Calculations on Sn4Hg2Se2STe3 (space group Pm) with SCAN+rVV10 (remark: doubtful: it includes the strain energy of another functional's geometry) yield an energy of formation of -0.24 eV/atom.
Calculations on the (010) surface of Ga5NPAs3 (space group Cm) (3.8 Å film) with WC yield an ionization energy of 5.51 eV.
Calculations on germanium(IV) oxide (space group Ibam) with MACE-MPA-0 (machine-learned potential) yield a volume of 15.5 Å³/atom. When GeO2 (P42/mnm) is measured, the volume is 9.23 Å³/atom (diffraction).
With hybrid DFT (HSE06), we obtain for CrSnO2 (space group P63/mmc) a spin polarisation near the Fermi level of 3.52 % and a largest spin moment on one atom of 2.666 μB.